monoclinic Mg6IrRh2Cu3 (No. 12), at p = 3 GPa | HSE06 | V/N: 14.6 Å³ per atom
rhombohedral In6AlP7 (No. 160) | PET-OMat-S (machine-learned potential) | lowest optical phonon frequency at Γ (imaginary shown as negative): 31.08 1/cm | lattice thermal conductivity at 300 K, averaged over x, y and z: 32.30 W/(m K) | 300 K lattice thermal conductivity (LTC) transverse to the c axis: 35.35 W/(m K) | c-axis component of the lattice thermal conductivity tensor at 300 K: 26.21 W/(m K) | Tr(κ_L)/3 at 300 K with zero isotopic mass variance: 32.45 W/(m K)
3R-niobium(IV) sulfide (No. 160), shear strain of +4.5% between the [11-20] and [0001] directions | HSE06+D3(BJ) | average DOS within approximately ±0.2 eV of the Fermi level: 0.701 states/eV per atom | mean magnitude of the group velocity on the Fermi surface: 3.002 10⁵ m/s | E(ε) − E(0): 2.007 meV/atom | shear stress σ_s: 0.784 GPa
Li2O (Pnma), -0.5% uniaxial strain along [010] | PET-OMat-S (machine-learned potential) | V/N: 7.8 Å³ per atom; vs experiment: unstrained Li2O (Fm-3m): volume 8.22 Å³/atom (diffraction)
tetragonal Ba3PtO4 (No. 139), (001)-plane biaxial strain: +1%, cell clamped out of plane | r²SCAN | lowest optical phonon frequency at Γ (imaginary shown as negative): 32.68 1/cm | average ε_∞: 4.984 | n_avg (long-wavelength limit, mean over directions): 2.232 | optical birefringence (extraordinary minus ordinary): -0.209
orthorhombic CrRh (No. 51) | HSE03 | lowest optical phonon frequency at Γ (imaginary shown as negative): -207.1 1/cm
cubic Mg6GeO8 (No. 225) | r2SCAN0 | calculated smallest direct gap: 7.386 eV
monoclinic Te4Bi3AsSe2 (No. 8) | optPBE-vdW | ΔE_f: -0.23 eV per atom